Calculated properties

Compound  Symmetry  Method  Rare-earth valence (Hubbard-I)  ΔCT (occupied bands → 4f states) [eV]
YbVO4  I41/a  the Hubbard-I limit (on PBEsol, with multiplets scaled to measurement)  3  3.9